Simulation summary

monoclinic HfZrS<sub>3</sub>Se [C2/m], two-dimensional (2D) nanosheet, 1 layer / r2SCAN+D3(BJ) / energy of cleavage 0.33 J m⁻²
EuAl2Ge2 [P-3m1] / PBEsol / a-axis lattice constant 4.208 Å / c-axis length 6.969 Å; vs experiment: a = 4.214, c = 7.32 Å (X-ray diffraction)
trigonal MgPb<sub>2</sub>SSe<sub>2</sub> [P3m1], (11-20) facet, 8.2 Å film / r2SCAN+rVV10+SOC (remark: doubtful: it includes the strain energy of another functional's geometry) / surface energy 0.41 J m⁻²
CdHg2Zn2S5 [R3m], Bi substituting for Cd, 1 in 4 / HSE06 (remark: doubtful) / substitutional energy 2.80 eV
orthorhombic LaAuGaAl<sub>2</sub> [Imm2], (100) facet, 8.6 Å film / WC / WF 3.78 eV
RhZnSb [F-43m], Bi substituting for Sb, 1 in 8 / LDA / N(E) within ~0.4 eV of E<sub>F</sub> 0.561 states/eV per atom
Si8C7Ge [Pmm2], neutral C vacancy (site 5 of 5), 64-atom cell, from the pure elements / r2SCAN / defect formation energy 4.32 eV
rock-salt titanium carbide [Fm-3m], Re<sub>Ti</sub>, 1 in 16 / r2SCAN+SOC / N(E) within ~0.4 eV of E<sub>F</sub> 0.251 states/eV per atom
Pt6Cu5Sb, (001) film, about 12 Å thick (on the ordered crystal's own axes), with Au for the outermost Cu / HSE06 / calculated band gap 0.00 eV
LiZnCl3 [Cmc21], sheet, 3 layers / rVV10 / harmonic mean of the directional hole effective masses 4.786 mₑ
cubic zinc gallium selenide (ZnGa<sub>2</sub>Se<sub>4</sub>) [Fd-3m] / LDA / heat of formation -0.51 eV/atom
Fe5Ge3 [P63/mcm], Al substituting for Ge, 1 in 12 / optB86b-vdW (remark: doubtful: it includes the strain energy of another functional's geometry) / substitutional energy -0.39 eV
Ag3Cu2 [P4/mmm] / r2SCAN / N(E) within ~0.2 eV of E<sub>F</sub> 0.281 states/eV per atom
Ca3CrN3 [Cmcm], (001) surface, 10.0 Å film / r2SCAN / calculated band gap 0.46 eV
rhombohedral magnesium telluride (MgTe) [R-3m] / rVV10 / heat of formation -0.79 eV/atom; vs experiment: MgTe (wurtzite, P63mc): formation enthalpy = -209.2 kJ/mol, or -1.084 eV/atom (298 K)
monoclinic LaAu<sub>7</sub>Zn<sub>5</sub> [C2] / r2SCAN / a-axis lattice constant 10.62 Å / b-axis length 9.160 Å / c-axis length 5.259 Å
NiAl6 [R-3], (11-20) surface, 11.0 Å film / r2SCAN+rVV10 / WF 4.10 eV
tetragonal Li<sub>2</sub>Cu<sub>2</sub>TiS<sub>4</sub> [I-42m] / r2SCAN+rVV10 / electron band mass 1.78 mₑ
tetragonal Cu<sub>3</sub>BiS<sub>4</sub> [I-42m], V<sub>Bi</sub><sup>0</sup>, 32-atom cell / r2SCAN / mean outward NN displacement Δr around the defect -0.085 Å / greatest distance moved by any host atom 0.115 Å
hexagonal Sc<sub>6</sub>PtTe<sub>2</sub> [P-62m], (10-10) facet, 20.1 Å film / HSE12 (remark: doubtful: it includes the strain energy of another functional's geometry) / surface energy 0.81 J m⁻²
tetragonal Pd<sub>7</sub>InGe<sub>2</sub> [I4/mmm], (100) facet, 4.0 Å film / r2SCAN / N(E) within ~0.2 eV of E<sub>F</sub> 0.517 states/eV per atom
AgAlO2 [P63/mmc], Au substituting for Ag, 1 in 8 / PET-OMAD-S (machine-learned potential) / substitutional energy 0.17 eV
rhombohedral BaMgCu<sub>2</sub> [R-3m], (11-20) facet, 6.8 Å film / HSE06 / WF 2.88 eV
Hf2Zr2NbN5 [C2], W substituting for Zr (site 1 of 2), 1 in 6 / vdW-DF2 (remark: doubtful: it includes the strain energy of another functional's geometry) / substitutional energy 3.62 eV